First-principles data

Na3As [Fm-3m], -1% uniaxial strain along [110] / SevenNet-0+D3(BJ) (machine-learned potential) (remark: without LO-TO splitting) / highest Γ-point phonon frequency 188 cm⁻¹
CaSi2 [P4132] / r²SCAN / cell volume per atom 21.4 Å³/atom [experimental value: CaSi2 (P-3m1): volume = 22.25 Å³/atom (diffraction)]
rhombohedral InSc5N6 [R32] / GGA-PBEsol / calculated bandgap energy 1.08 eV
orthorhombic Ta2O5 (tantalum pentoxide) [Cmmm], +2% uniaxial strain along [010], other dimensions held / GGA-PBEsol (remark: without LO-TO splitting) / highest Γ-point phonon frequency 791 cm⁻¹
SnCdSeTe [Pmn21] / rev-vdW-DF2 / calculated smallest valence-to-conduction band gap at the same k-point 0.747 eV
rhombohedral Ga3PO7 [R3m] / MACE-MPA-0 (machine-learned potential) / lowest ω_opt(Γ) (< 0 if imaginary) 60.20 cm⁻¹
trigonal Se (selenium) [P3121], -2.4% biaxial strain in the (0001) plane / LDA (remark: doubtful: the gap is so narrow that the bands may be crossed or inverted) / calculated smallest valence-to-conduction band gap at the same k-point 0.179 eV [experimental value: unstrained Se (P3221): smallest direct gap = 1.95 eV (at an unstated temperature)]
rock-salt lithium hydride, -1% uniaxial strain along [111] / LDA / lowest ω_opt(Γ) (< 0 if imaginary) 661.9 cm⁻¹ / one-third of the trace of the high-frequency dielectric tensor 5.031 [experimental value: unstrained LiH (NaCl type, Fm-3m): electronic permittivity = 3.6 (infrared reflectivity oscillator fit)]
trigonal VMoN2 [P-3m1] / LDA / DOS within ~0.2 eV of E_F 0.464 states/eV per atom / average electron speed at the Fermi level 4.963 10⁵ m/s
monoclinic CdHfO3 (cadmium hafnate) [Cm] / GGA-PBE / density 8.727 g cm⁻³ / mean distance to the closest neighbouring atom 2.112 angstrom / lattice parameter a 13.88 angstrom / b 3.305 angstrom / c-axis length 5.621 angstrom / β angle of the conventional unit cell 90.26 °
cubic Ti4Co7Ge6 [Im-3m], at 4.5 GPa / GGA-PBE / lattice parameter a 7.596 angstrom / density 7.880 g cm⁻³ / mean distance to the closest neighbouring atom 2.446 angstrom / d_min(Co–first shell) 2.371 angstrom / longest Co–neighbour distance in the first coordination sphere 2.375 angstrom / dilatation ΔV/V -2.413 %
shcherbinaite (vanadium pentoxide) / r²SCAN / calculated smallest valence-to-conduction band gap at the same k-point 2.320 eV [experimental value: smallest direct gap = 2.3 eV (powder, diffuse reflectance)]
Fe7Ni [Im-3m], -3% uniaxial strain along [110] / MACE-MPA-0 (machine-learned potential) / E(ε) − E(0) 7.620 meV atom⁻¹ / applied uniaxial stress (σ > 0 for tension) -6.567 GPa
orthorhombic VTa2NbO8 [Cmm2], +2% biaxial strain in the (001) plane, other dimensions held / GGA-PBEsol / DOS within ~0.4 eV of E_F 0.402 states/eV per atom / spin polarization P close to the Fermi level 29.80 % / highest spin moment of any atom 2.028 μ_B / avg. in-plane stress (+ = tension) 9.663 GPa
Sn3SiO8 [C2] / SevenNet-l3i5 (machine-learned potential) (remark: without LO-TO splitting) / highest Γ-point phonon frequency 862 cm⁻¹
rhombohedral Ca2PI [R-3m] / HSE06@PBE / calculated bandgap energy 2.61 eV